Experimentally, unstrained ZnGeAs2 (I-42d) has a volume of 22.40 Å³/atom (diffraction).
Task: estimate the GGA-PBE result for chalcopyrite ZnGeAs₂ [No. 122] (under uniaxial strain of +0.5% in the [001] direction).
Answer: cell volume per atom 23.6 Å³ per atom

Task: estimate the GGA-PBE result for Zr₃Ti₄N₇ (zirconium titanium nitride) [No. 12] (under uniaxial strain of -0.8% in the [001] direction).
Answer: DOS near E_F (about ±0.4 eV) 0.395 states/eV per atom

Q: What does DFT-LDA give for ScSe (scandium selenide) [No. 225] (keeping the ScS lattice)?
A: The calculated energy band gap is 0.00 eV.

Task: estimate the MEAM (force field) result for fluorite-type PtAl₂ ((001) plane strained biaxially by -1%) (remark: without LO-TO splitting).
Answer: highest-frequency Γ mode without LO–TO splitting 384 cm^-1

Experimentally, K2Te (Fm-3m) has a volume of 46.50 Å³/atom (diffraction).
Task: estimate the WC result for K₂Te (potassium telluride) [No. 225].
Answer: cell volume per atom 44.3 Å³ per atom

Q: What does PBE+D3(BJ) give for Bi₃SbSeTe₅ [No. 8] (biaxially strained by +2% in the (100) plane, cell otherwise fixed)?
A: The ⟨d_NN⟩ is 3.040 Å, the shortest Se–neighbor distance in the first coordination shell is 2.870 Å and the maximum distance from Se to its first-shell neighbors is 2.931 Å.

Q: What does GGA-PBE give for NaLaTi₂O₆ (sodium lanthanum titanium oxide) [No. 121] (remark: doubtful)?
A: The direction-averaged hole mass m_h (harmonic mean) is 2.031 mₑ.

Task: estimate the DFT-LDA result for NbW₂MoSi₈ (niobium tungsten molybdenum silicide) [No. 10] ((010) plane strained biaxially by +0.75%).
Answer: DOS near E_F (about ±0.4 eV) 0.214 states/eV per atom, E_strain 2.014 meV per atom and average in-plane stress (σ_xx + σ_yy)/2 (tensile > 0) 3.200 GPa

Task: estimate the SCAN result for a nanosheet of Sb₄S₃Se₃.
Answer: calculated lowest direct band-gap energy E_dir 0.940 eV

Task: estimate the r²SCAN result for Sc₂GaN₃ (scandium gallium nitride) [No. 139].
Answer: cell volume per atom 10.9 Å³ per atom

Task: estimate the PBE+U result for Mn5CoO8 [C2/m].
Answer: unit-cell parameter a 19.92 Å, b-axis lattice constant 6.339 Å, c 5.227 Å and β (conventional cell) 101.8 deg

Task: estimate the GGA-PBE result for Sn₂GeSiO₈ [No. 156].
Answer: calculated lowest direct band-gap energy E_dir 1.672 eV